| Crystal | Space group | Case | Theory | Remark | Highest optical phonon frequency at Γ [cm-1] | experiment |
|---|---|---|---|---|---|---|
| HfPd5 | Cmmm | - | hybrid DFT (HSE06) | without LO-TO splitting | 201 | - |
| AgCd2AlTe4 | I-42m | +3% biaxial strain in the (001) plane, other dimensions held | PET-OMAD-S (machine-learned potential) | without LO-TO splitting | 277 | - |
| Y2NiN2 | I4/mmm | - | DFT (PBEsol) | without LO-TO splitting | 629 | - |
| InAl3N2As2 | P3m1 | +2.4% shear strain between [1-100] and [11-20] | DFT (r2SCAN) | without LO-TO splitting | 689 | - |
| CoPt2 | Immm | - | DFT (r2SCAN) | without LO-TO splitting | 190 | - |
| MgHgS2 | Cm | - | DFT (PBEsol) | without LO-TO splitting | 339 | - |
| Pd2CuSn2 | P-3m1 | - | BEEF-vdW | without LO-TO splitting | 168 | - |
| ordered Ga0.75Al0.25P0.25Sb0.75 | Cm | biaxially strained by +2% in the (010) plane, cell otherwise fixed | DFT (r2SCAN) | without LO-TO splitting | 362 | - |
| cinnabar CdTe | - | - | DFT (r2SCAN) | without LO-TO splitting | 162 | CdTe (F-43m): highest zone-centre phonon = 141 cm⁻¹ (Raman scattering) |
| HfSSe | P3m1 | -2.4% biaxial strain in the (0001) plane | r²SCAN+D3(BJ) | without LO-TO splitting | 338 | - |
| BaCrF6 | R-3 | - | DFT (PBEsol) | without LO-TO splitting | 613 | - |
| LaGa6 | P4/mmm | - | hybrid DFT (HSE06) | without LO-TO splitting | 276 | - |
| Cu2ZnSiS2Se2 | Fmm2 | (001) in-plane biaxial strain of -2% | MACE-MPA-0 (machine-learned potential) | without LO-TO splitting | 429 | - |
| Sc3Ag2 | P-3m1 | - | PET-OMat-S (machine-learned potential) | without LO-TO splitting | 199 | - |
| corundum-type In2S3 | - | (11-20) in-plane biaxial strain of -1% | DFT (PBEsol) | without LO-TO splitting | 341 | unstrained In2S3 (tetragonal defect spinel, I41/amd): highest zone-centre phonon = 367 cm⁻¹ (Raman scattering) |
| PtPdIn | C2/m | - | HISS | without LO-TO splitting | 192 | - |
| AlB3P2As2 | Cmm2 | - | hybrid DFT (HSE06) | without LO-TO splitting | 694 | - |
| V3Co4Zn | R-3m | at the lattice parameters of Ti3Co4Zn | DFT (PBEsol) | without LO-TO splitting | 252 | - |
| AuAgBr6 | R-3 | - | WC | doubtful: it relaxed to a cell whose proportions differ from the given one's by over 8%; without LO-TO splitting | 198 | - |
| MoPAs | C2/m | - | DFT (r2SCAN) | without LO-TO splitting | 412 | - |
| ordered In0.2Ga0.6Al0.2N | R3m | biaxially strained by +1.6% in the (0001) plane, cell otherwise fixed | DFT (PBEsol) | without LO-TO splitting | 741 | - |
| Heusler Co2MnGa | - | (111) in-plane biaxial strain of -2% | DFT (r2SCAN) | without LO-TO splitting | 301 | Co2MnGa (Fm-3m): highest zone-centre phonon = 260 cm⁻¹ (film, room-temperature infrared reflectance and transmittance) |
| RbInTe2 | I4/mcm | - | DFT (PBEsol) | without LO-TO splitting | 183 | - |
| Pt2P3N | P21 | -4.5% uniaxial strain along [010] | DFT (PBEsol) | without LO-TO splitting | 713 | - |